First-principles data

GGA-PBE run on MnFe2Pd3 [P2/m] finished: calculated density = 9.435 g/cm³, mean nearest-neighbour distance = 2.632 Å, unit-cell edge length a = 4.620 Å, lattice constant b = 2.786 Å, length of lattice vector c = 6.654 Å, β (conventional cell) = 92.99 deg
PBE+D3(BJ) run on monoclinic S5 Te3 W4 [Pm], at 1 GPa (remark: doubtful: the gap is so narrow that the bands may be inverted) finished: electron band mass = 0.42 m0
HSE06@PBE run on trigonal Ge1 Si5 [P3m1], +2.25% biaxial strain in the (0001) plane, other dimensions held finished: calculated minimum direct band gap = 1.656 eV
CHGNet 0.3.0+D3(BJ) (machine-learned potential) run on β-vanadium pentoxide (remark: doubtful: it relaxed to a cell whose proportions differ from the given one's by over 8%) finished: min. optical phonon freq. at Γ (imag. as negative) = 73.75 cm^-1
r²SCAN run on Hf2SnO6 [P-3m1] (remark: doubtful: it includes the strain energy of another functional's geometry) finished: formation energy from the elements = -3.12 eV per atom
GGA-PBE run on tetragonal Ge1 Ni1 Ta1 [P4/nmm] finished: average volume per atom = 15.8 Å^3/atom
GGA-PBE run on orthorhombic Ag2 Au1 Pt1 Zn4 [Pmmm] finished: formation energy from the elements = -0.23 eV per atom
r²SCAN run on MnSnTe3 [R3] (remark: doubtful: it includes the strain energy of another functional's geometry) finished: formation energy from the elements = -0.26 eV per atom
revPBE run on Na2ZnGe [Cmcm] (remark: doubtful) finished: DOS near EF (about ±0.2 eV) = 0.082 states/eV per atom
MACE-MPA-0 (machine-learned potential) run on tetragonal Br2 Cl4 Cs1 Rb1 Sn1 [I-4m2], +3% shear strain between [100] and [001] finished: strain energy per atom = 0.545 meV/atom, τ = 0.168 GPa
HSE06@PBE run on Ga3AlN4 [P3m1], -2.25% uniaxial strain along [0001], other dimensions held finished: calculated minimum direct band gap = 3.626 eV [experiment: Ga3AlN4 (alloy, P63mc): band gap 3.95 eV (film, 106 nm, 300 K, spectroscopic ellipsometry)]
HSE06@PBE run on orthorhombic Mo3 S8 W1 [Pmm2] finished: calculated band gap = 1.27 eV